{"compound": "monoclinic PbGeSi", "space_group": "C2/m, No. 12", "method": "PET-OMat-S (machine-learned potential)", "arithmetic mean of the Voigt and Reuss shear moduli [GPa]": 21.45, "Hill Young's modulus E_H [GPa]": 56.13, "isotropic Poisson ratio (VRH)": 0.309, "longitudinal sound speed in the polycrystalline material [km s⁻¹]": 3.562, "aggregate shear-wave velocity V_S [km s⁻¹]": 1.874, "Debye temperature (elastic) [K]": 205.7}
{"compound": "orthorhombic Ti8PbGe3", "space_group": "Imm2, No. 44", "method": "r2SCAN+SOC", "DOS within ~0.4 eV of E_F [states/eV per atom]": 0.738}
{"compound": "tetragonal TiRu5Al4", "space_group": "P4/mmm, No. 123", "method": "HSE06", "remark": "doubtful: it includes the strain energy of another functional's geometry", "ΔH_f [eV/atom]": -0.88}
{"compound": "cubic Y2CuAu", "space_group": "Fm-3m, No. 225", "system": "on the lattice of Y2CuGa", "method": "PBEsol", "DOS within ~0.2 eV of E_F [states/eV per atom]": 0.590, "average band velocity magnitude at E_F [10⁵ m/s]": 4.698, "orientationally averaged unscreened plasma frequency [eV]": 4.391, "orientation-averaged ρλ product [10⁻¹⁶ Ω m²]": 14.46}
{"compound": "wurtzite GaP", "method": "SevenNet-0 (machine-learned potential)", "average volume per atom [Å³/atom]": 20.9, "experiment": "GaP (F-43m): volume = 20.24 Å³/atom (diffraction)"}
{"compound": "monoclinic NaLiCdO2", "space_group": "C2/m, No. 12", "method": "r2SCAN+D4", "remark": "doubtful: it includes the strain energy of another functional's geometry", "ΔH_f [eV/atom]": -1.52}
{"compound": "Li2SiTe3", "space_group": "Cc", "method": "HSE06", "calculated minimum direct energy gap [eV]": 2.476}
{"compound": "monoclinic Cs4Pt2S2TeSe", "space_group": "Cm, No. 8", "method": "r²SCAN", "remark": "doubtful", "effective mass of electrons [m_0]": 0.94}
{"compound": "orthorhombic ordered Cs0.5K0.5S", "space_group": "Imm2, No. 44", "method": "PBEsol", "lowest zone-centre optic mode frequency (negative when imaginary) [cm⁻¹]": 72.74, "average ε_∞": 3.114, "static refractive index n(0) averaged over directions": 1.765}
{"compound": "cubic TiP", "space_group": "Fm-3m, No. 225", "method": "HISS", "average volume per atom [Å³/atom]": 14.9}
{"compound": "trigonal GeIn4STe6", "space_group": "P-3m1, No. 164", "method": "rVV10", "remark": "without LO-TO splitting", "highest optical phonon frequency at Γ [cm⁻¹]": 162}
{"compound": "tetragonal LuMo5", "space_group": "P4/mmm, No. 123", "system": "+0.5% uniaxial strain along [100]", "method": "PBEsol", "remark": "without LO-TO splitting", "highest optical phonon frequency at Γ [cm⁻¹]": 262}